DFT results

Compound	Space group	System	Theory	Remark	Average volume per atom [Å³/atom]	experimental value
Bi2TaSbO8	Cm	biaxial ε_∥ = -0.75%, (010) plane	SevenNet-0 (machine-learned potential)	-	14.0	-
Ba2SrTi3O9	Cmmm	ε_[100] = +1.2%, uniaxial	MACE-MPA-0 (machine-learned potential)	-	12.9	-
stishovite (SiO2)	P42/mnm	at 4 GPa	r2SCAN	-	7.7	SiO2 (P42/mnm) at ambient pressure: volume = 7.76 Å³/atom (diffraction)
KC8 (potassium graphite)	P6/mmm	-	PBEsol	-	12.4	-
LiCu	R-3m	-	PBE	-	13.0	-
B2 NiAl	Pm-3m	-1.6% biaxial strain in the (110) plane	PET-MAD-S 1.6 (machine-learned potential)	-	11.5	unstrained NiAl (Pm-3m): volume = 11.96 Å³/atom (diffraction)
ZnHfF6	Fm-3m	-	SevenNet-l3i5 (machine-learned potential)	-	16.7	-
GdNd4Ru8Pb15	Pm	-	PBE+U	-	23.9	-
Cs2LiAsI6	P4/mmm	biaxial ε_∥ = +1%, (001) plane	PBE	-	43.7	-
ScCu2GaO4	P-3m1	biaxial ε_∥ = -3%, (0001) plane	r2SCAN	-	11.3	-
Si5Ge3	P-43m	external pressure of 1 GPa	GFN1-xTB (tight binding)	-	22.6	-
Ge2Si	Imm2	-	GFN1-xTB (tight binding)	-	23.5	-
Ru2P (diruthenium phosphide)	P-62m	-	PBEsol	-	13.0	Ru2P (Pnma): volume = 13.09 Å³/atom (diffraction)
TaNbCo6	P4/mmm	+1.5% uniaxial strain along [001]	SevenNet-0 (machine-learned potential)	-	12.1	-
CdSiCS	P3m1	-	PBE	-	16.0	-
Lu2Ni2O5	Pbam	-	PBE+U	-	11.1	-
SiGe	Pmma	-	GFN1-xTB (tight binding)	-	23.0	-
YAgOS	P3m1	-	PBEsol	-	21.8	-
rhombohedral cesium germanium tribromide	R3m	-	PBEsol+D3(BJ)	doubtful: this method may have relaxed the cell to another structure than the given one	31.3	-
InGaP2	P3m1	+1% uniaxial strain along [0001]	CHGNet 0.3.0 (machine-learned potential)	-	23.1	-
WMoS2Te2	P-6m2	biaxial ε_∥ = +1.5%, (0001) plane	PET-OMat-S+D3(BJ) (machine-learned potential)	-	21.0	-
vaesite (nickel disulfide)	-	biaxial ε_∥ = -1%, (001) plane	LDA	-	13.5	unstrained NiS2 (Pa-3): volume = 15.33 Å³/atom (diffraction)
Ga4SnO8	C2/m	+3% biaxial strain in the (100) plane	PBE	-	12.4	-
Ni6SiS2	I4mm	-	PBE	-	12.4	-
WNbS4	P-6m2	-	rVV10	-	19.3	-
VWN2	Imm2	ε_[100] = -3%, uniaxial	r2SCAN	-	9.3	-
MgCuZn4O6	P3m1	-	MACE-MPA-0 (machine-learned potential)	-	12.3	-
InGaNSb	P3m1	-	PET-OMat-S (machine-learned potential)	-	21.2	-
FeCo4Ni3	P-4m2	-	PET-OMat-S (machine-learned potential)	-	10.9	-
TiRuO4	Cmmm	biaxial ε_∥ = -1.5%, (100) plane	PET-OMat-S (machine-learned potential)	-	10.5	-
AsZrN2Cl	I-4m2	-	r2SCAN	-	16.6	-
In3Ga2P5	I-4m2	ε_[100] = +1.2%, uniaxial	PBE	-	24.3	-